With M06-SX, we obtain for cesium rubidium sodium phosphide (CsRbNa4P2) (space group Pmm2) a calculated band gap of 0.61 eV.

Calculations on phosphorus replacing sulfur (P_S) (3-fold site) in H2 Na1 O4 S2 (space group C2) (site fraction 1/8) with r²SCAN yield a calculated widest gap near the Fermi level of 2.940 eV and a calculated gap between filled and empty levels of 0.915 eV.

Calculations on hafnium replacing magnesium (Hf_Mg) in post-perovskite MgGeO3 (site fraction 1/6) with mBJ yield a calculated widest gap near the Fermi level of 2.908 eV and a calculated gap between filled and empty levels of 2.908 eV. Measurements on undoped MgGeO3 (Pbca) find an optical gap of 5.68 eV (polycrystal, 295 K, diffuse reflectance).

With r²SCAN, we obtain for strontium ruthenium oxide (SrRu2O6) (space group P-31m) a calculated band gap of 0.00 eV. Experimentally, it has a band gap of 0.4 eV (single crystal, 10 K, Ru L3 RIXS).

With GGA-PBEsol, we obtain for L12 MnPd3(111) (space group Pm-3m) (6.7 Å thick film) a mean distance to the nearest neighbour of 2.696 Å, a distance between the film's outermost nuclei of 4.448 Å and a shortest distance between two atoms of 2.688 Å.

Calculations on SrYCuSe3 (space group P21/m) with GGA-PBEsol yield an energy of formation of -1.56 eV/atom.

With HSE, we obtain for the (110) surface of V9Mo2 (space group C2/m) (4.0 Å film) a density of states within about 0.2 eV of the Fermi level of 0.693 states/eV per atom.

With GGA-PBEsol, we obtain for Co substituting for Fe (14-fold site) in NbV4Fe5 (space group P4/mmm) (1 in 20) a density of states within about 0.4 eV of the Fermi level of 1.107 states/eV per atom, a spin polarisation near the Fermi level of 28.69 %, a net spin moment of the cell of 7.405 μB and a largest spin moment on one atom of 1.162 μB.

With HSE, we obtain for intermetallic Ti2Nb3Ru5(100) (space group C2/m) (19.4 Å thick film) (remark: doubtful: it includes the strain energy of another functional's geometry) a surface energy of 2.49 J/m2.

Calculations on the (001) surface of VNiGe (space group P21/m) (6.7 Å film) with LDA yield a work function of 4.68 eV.

Calculations on hafnium nickel arsenide (HfNi2As2) (space group P-3m1) with r²SCAN yield a density of states within about 0.4 eV of the Fermi level of 0.581 states/eV per atom.

With HSE, we obtain for a neutral nitrogen vacancy (V_N) (site 2 of 4) in titanium niobium nitride (Ti4Nb3N7) (space group C2/m) (supercell size: 42 atoms, reference: pure elements) (remark: doubtful: it includes the strain energy of another functional's geometry) a defect formation energy of 2.18 eV.

With PET-OMat-S (machine-learned potential), we obtain for intermetallic Y2Cr2CoAl (space group C2/m) (remark: doubtful: the cell and its end members may not have kept one structure) an energy of mixing from Y2Cr3Al and Y2Co3Al in the R-3m structure of -3.167 meV/atom.

With GGA-PBEsol, we obtain for As1 P1 U1(100) (space group P4/nmm) (9.5 Å thick film) a density of states within about 0.2 eV of the Fermi level of 1.633 states/eV per atom, a spin polarisation near the Fermi level of 73.22 % and a largest spin moment on one atom of 1.759 μB.

Calculations on the (100) surface of TiIn2 (space group Cmmm) (6.3 Å film) with r²SCAN yield a calculated band gap of 0.00 eV.

Calculations on Cu4 La3 O4 S2 Sb1 Se2 (space group I4mm) with GGA-PBEsol yield a calculated band gap of 1.35 eV.

With PET-OMat-S (machine-learned potential), we obtain for TmIn3 (space group Pm-3m) a volume of 24.8 Å³/atom. When it is measured, the volume is 22.10 Å³/atom (diffraction).

With GGA-PBEsol, we obtain for a neutral S vacancy in Cu3TeS3F (space group R3m) (32-atom cell, from the pure elements) a defect formation energy of 1.49 eV.

With r²SCAN, we obtain for intermetallic Ba2LaRh(100) (space group P4/nmm) (6.1 Å thick film) a work function of 2.44 eV.

With r²SCAN, we obtain for neutral antisite phosphorus on the arsenic sublattice (P_As) in Al3 As1 In1 P3 (space group C2) (supercell size: 48 atoms) a mean outward shift of the defect site's first shell of neighbours of -0.059 Å and a largest shift of a host atom of 0.062 Å.

With B3LYP, we obtain for B4 Ga1 P4 Sb1 (space group I-4) a calculated band gap of 2.28 eV.

Calculations on intermetallic Mg5Rh4In(110) (space group P4/mmm) (8.8 Å thick film) with HISS yield a work function of 4.21 eV.

With r2SCAN+D3(BJ)-ATM, we obtain for mercury replacing gallium (Hg_Ga) (5-fold site) in intermetallic SrAu2Ga2 (space group Cmme) (site fraction 1/12) a substitution energy of 0.56 eV.

Calculations on arsenic replacing sulfur (As_S) (site 2 of 7) in lead tin sulfide (Pb4Sn3S7) (space group Cm) (site fraction 1/21) with r²SCAN yield a calculated widest gap near the Fermi level of 0.243 eV and a calculated gap between filled and empty levels of 0.000 eV.

Calculations on ruthenium thallium fluoride (RuTlF6) (space group R-3m) with r²SCAN yield a hole mass (harmonic mean over directions) of 2.086 m_e and a largest spin moment on one atom of 2.170 μB.

Calculations on Ag15HgAl8 (space group C2/m) with GGA-PBEsol yield a density of states within about 0.4 eV of the Fermi level of 0.256 states/eV per atom.

With r²SCAN, we obtain for the (100) surface of TiIr2Ga (space group I4/mmm) (4.1 Å film) a density of states within about 0.2 eV of the Fermi level of 0.410 states/eV per atom.

With r2SCAN+rVV10, we obtain for a nanosheet of As1 Co2 Te2 (space group P63/mmc) (layer number N = 1) a work function of 4.76 eV.

With HSE, we obtain for silver replacing iridium (Ag_Ir) in intermetallic TiIrAu (space group C2/m) (site fraction 1/12) a density of states within about 0.4 eV of the Fermi level of 0.348 states/eV per atom.

Calculations on Al2 Ga3 P2 Sb3(010) (space group Cm) (4.1 Å thick film) with PBEsol+D3(BJ) yield an electron affinity of 3.58 eV.

With LDA, we obtain for intermetallic TiPdNiSn (space group F-43m) (remark: doubtful: it includes the strain energy of another functional's geometry) an energy of formation of -0.52 eV/atom.

Calculations on a nanosheet of H2 Li1 N1 with MS2 yield an ionization energy of 4.58 eV.